RbK2Tl3Cl6 [C2/m] / hybrid DFT (HSE06) / theoretical min. direct gap 4.60 eV / theoretical energy gap including spin-orbit interaction 4.42 eV / theoretical Eg^dir (with SOC) 4.42 eV
C9H4S4 [C2/c, No. 15] / hybrid DFT (HSE06) / theoretical min. direct gap 2.71 eV / theoretical energy gap including spin-orbit interaction 2.71 eV
Ba3Mn2V4O14F2 [C2/m, No. 12] / hybrid DFT (HSE06) / theoretical min. direct gap 3.91 eV
MnSnSbO6 [C2/c] / hybrid DFT (HSE06) / theoretical min. direct gap 2.34 eV / theoretical energy gap including spin-orbit interaction 2.22 eV
Rb2NaHoF6 [I4/m, No. 87] / hybrid DFT (HSE06) (remark: 4f levels left out) / theoretical min. direct gap 8.89 eV
CeAuBr6 [C2/m, No. 12] / hybrid DFT (HSE06) / theoretical min. direct gap 1.17 eV / theoretical energy gap including spin-orbit interaction 0.96 eV
WHCl6 [P-1, No. 2] / hybrid DFT (HSE06) / theoretical min. direct gap 1.40 eV
CsUPo2 [P63/mmc, No. 194] / hybrid DFT (HSE06) / theoretical min. direct gap 1.24 eV
Cs2TlUCl6 [Pmmn, No. 59] / r2SCAN+U / theoretical min. direct gap 2.07 eV / theoretical energy gap including spin-orbit interaction 1.51 eV
GdSb5O12 [R-3m, No. 166] / hybrid DFT (HSE06) / theoretical min. direct gap 4.93 eV / theoretical energy gap including spin-orbit interaction 4.57 eV
RaLa2F8 [C2/m] / hybrid DFT (HSE06) / theoretical min. direct gap 9.03 eV / theoretical energy gap including spin-orbit interaction 8.99 eV / theoretical Eg^dir (with SOC) 8.99 eV
LaCeN2I [P21/m, No. 11] / hybrid DFT (HSE06) / theoretical min. direct gap 2.77 eV / theoretical energy gap including spin-orbit interaction 2.59 eV / theoretical Eg^dir (with SOC) 2.71 eV
Sr4Zr3O10 [I4/mmm, No. 139] / hybrid DFT (HSE06) / theoretical min. direct gap 5.09 eV / theoretical energy gap including spin-orbit interaction 4.78 eV
TiP3O9 [Cc] / hybrid DFT (HSE06) / theoretical min. direct gap 3.11 eV
TiNbO4 [P21/c, No. 14] / hybrid DFT (HSE06) / theoretical min. direct gap 1.12 eV
ThB2O5 [C2/c, No. 15] / hybrid DFT (HSE06) / theoretical min. direct gap 7.02 eV / theoretical energy gap including spin-orbit interaction 6.85 eV / theoretical Eg^dir (with SOC) 6.85 eV
PrAsTe [Pnma, No. 62] / hybrid DFT (HSE06) (remark: 4f levels left out) / theoretical min. direct gap 0.48 eV / theoretical energy gap including spin-orbit interaction 0.40 eV / theoretical Eg^dir (with SOC) 0.44 eV
Sr2CuTaO6 [C2/m, No. 12] / hybrid DFT (HSE06) / theoretical min. direct gap 1.63 eV / theoretical energy gap including spin-orbit interaction 1.64 eV / theoretical Eg^dir (with SOC) 1.64 eV
Sc2V3O8 [P-1, No. 2] / hybrid DFT (HSE06) / theoretical min. direct gap 2.02 eV
K3NpO4(O2) [P21/c] / hybrid DFT (HSE06) / theoretical min. direct gap 2.52 eV / theoretical energy gap including spin-orbit interaction 2.31 eV / theoretical Eg^dir (with SOC) 2.37 eV
Ba2SrTaO6 [P21/c, No. 14] / hybrid DFT (HSE06) / theoretical min. direct gap 0.42 eV
CsNiHfS3 [P-1] / hybrid DFT (HSE06) / theoretical min. direct gap 1.57 eV / theoretical energy gap including spin-orbit interaction 1.55 eV
LT-magnesium nickel hydride / hybrid DFT (HSE06) / theoretical min. direct gap 2.62 eV / theoretical energy gap including spin-orbit interaction 2.48 eV; vs experiment: band gap = 1.68 eV (low-temperature monoclinic, powder, resistivity and reflection)
Cu3TeS3Br [R3m, No. 160] / DFT (r2SCAN) / theoretical min. direct gap 1.13 eV / theoretical energy gap including spin-orbit interaction 0.92 eV
Sr4Fe4O11 [Pnnm, No. 58] / hybrid DFT (HSE06) / theoretical min. direct gap 0.76 eV
C-type neodymium oxide / hybrid DFT (HSE06) (remark: 4f levels left out) / theoretical min. direct gap 5.17 eV; vs experiment: Nd2O3 (Ia-3): optical gap = 4.8 eV (give or take 0.1, at an unstated temperature, by spectroscopic ellipsometry, on an epitaxial film)
La2FeGaO6 [P21/c, No. 14] / hybrid DFT (HSE06) / theoretical min. direct gap 3.44 eV
SrMg2N2 [P-3m1, No. 164] / hybrid DFT (HSE06) / theoretical min. direct gap 2.91 eV / theoretical energy gap including spin-orbit interaction 2.90 eV
K2MgMnF6 [Fm-3m, No. 225] / hybrid DFT (HSE06) / theoretical min. direct gap 5.72 eV
Er2Au5F21 [P-1, No. 2] / hybrid DFT (HSE06) (remark: 4f levels left out) / theoretical min. direct gap 3.99 eV / theoretical energy gap including spin-orbit interaction 3.86 eV / theoretical Eg^dir (with SOC) 3.86 eV
Rb2TlErF6 [P21/c, No. 14] / DFT (r2SCAN) (remark: 4f levels left out) / theoretical min. direct gap 5.60 eV
C15H10F2N2O5 [Pc, No. 7] / hybrid DFT (HSE06) / theoretical min. direct gap 2.99 eV / theoretical energy gap including spin-orbit interaction 2.99 eV